Simulation summary

rock-salt ZrS (Fm-3m) | r2SCAN | net magnetic moment μ: 0.00 μ_B/atom
rhombohedral Sc$_{3}$RhO$_{6}$ (scandium rhodium oxide) (R$\bar{3}$, no. 148) | HSE06 | computed E$_{g}$ (direct): 3.85 eV
Rb2AsS3 (C2/m) | diffusion Monte Carlo on cohesion (with LDA's fixed nodes, against r²SCAN+rVV10) | DMC correction to E$_{coh}$: -0.08 eV/atom
Cu2CoSiO5 (C2/m), double counting: fixed, bands: r2scan, kelvin: 600 | r²SCAN+DMFT at 600 K with a fixed double counting, paramagnetic | DMFT gap in the paramagnetic phase: 2.12 eV | DMFT long-time local moment along one axis in the paramagnetic state, maximum over sites: 2.84 μ_B | max. local √⟨m_z²⟩ (DMFT): 2.86 μ_B
orthorhombic Ti$_{3}$VO$_{8}$ (titanium vanadium oxide) (C222, no. 21) | r²SCAN+U | volume: 11.5 Å³ per atom
Magnéli phase V$_{5}$O$_{9}$ (P$\bar{1}$, no. 2) | r²SCAN+U | ΔV/V$_{0}$ on Li insertion: 2.8 % | mean lithium intercalation potential: 1.99 V | decomposition energy after filling with lithium (negative if stable): 54 meV/atom | lithium atoms accommodated per host formula unit: 1 | mean binding energy of lithium atoms in the host's interstices: 1.99 eV
monoclinic HfZrC (hafnium zirconium carbide) (C2/m, no. 12), (101) facet | PBEsol | specific surface energy: 1.99 J/m2
trigonal Zn$_{4}$MnS$_{5}$ (zinc manganese sulfide) (P3m1, no. 156), (11$\bar{2}$0) facet | r2SCAN | specific surface energy: 0.51 J/m2
tetragonal Zn$_{3}$P$_{2}$S$_{8}$ (P$\bar{4}$n2, no. 118) | HSE06 | computed E$_{g}$ (direct): 3.56 eV | density: 3.00 g/cm³ | ΔE vs. competing phases: 5 meV/atom; vs observed: band gap 3.12 eV (optical)
monoclinic CaCrF$_{5}$ (calcium chromium fluoride) (C2/c, no. 15) | r²SCAN+U | heat of formation: -3.56 eV/atom
tetragonal Mn-Cu-Al compound MnCuAl$_{2}$ (I4/mmm, no. 139) | r2SCAN | computed electronic band gap: 0.00 eV
orthorhombic LaNi$_{4}$Si (lanthanum nickel silicide) (Cmmm, no. 65), (130) facet, ISPIN = 1 | r2SCAN | specific surface energy: 1.74 J/m2
Mn4Sb3As (P-6m2) | r2SCAN | shear modulus: 33 GPa | Young's modulus: 81 GPa
CF4 (C2/c) | r²SCAN+rVV10 | heat of formation: -2.03 eV/atom
TiSn9O20 (C2/m) | r2SCAN | bulk modulus B: 210 GPa
monoclinic InSbTe$_{3}$ (P2$_{1}$/m, no. 11) | r²SCAN+rVV10 | heat of formation: -0.26 eV/atom
NaCl-type SiTe | HSE06 | bulk modulus calculated with the HSE06 hybrid functional: 54.9 GPa | elastic shear modulus μ at the HSE06 level: 48 GPa | HSE06 Young's modulus: 112 GPa
Mg4Cu (P4/nbm) | r2SCAN | net magnetic moment μ: 0.00 μ_B/atom
Ni2GaGe (P21) | r²SCAN+rVV10 | density: 8.80 g/cm³ | ΔE vs. competing phases: 53 meV/atom | cohesive energy: 4.52 eV/atom | density of states at the Fermi level: 0.42 per eV per atom
K2Zr(BO3)2 (R-3m) | r2SCAN | bulk modulus B: 78 GPa
TiMo7 (Im-3m) | r2SCAN | volume: 15.6 Å³ per atom
tetragonal ordered CdTe$_{0.2}$Se$_{0.8}$ (I$\bar{4}$m2, no. 119) | HSE06 | computed E$_{g}$ (direct): 1.30 eV; vs observed: CdTe0.2Se0.8 (alloy, P63mc): band gap 1.56 eV (film, optical absorption)
hexagonal SrAuP (strontium gold phosphide) (P6$_{3}$/mmc, no. 194) | r²SCAN+rVV10 | volume: 22.8 Å³ per atom
lacroixite (NaAl(PO$_{4}$)F) | r2SCAN | bulk modulus B: 119 GPa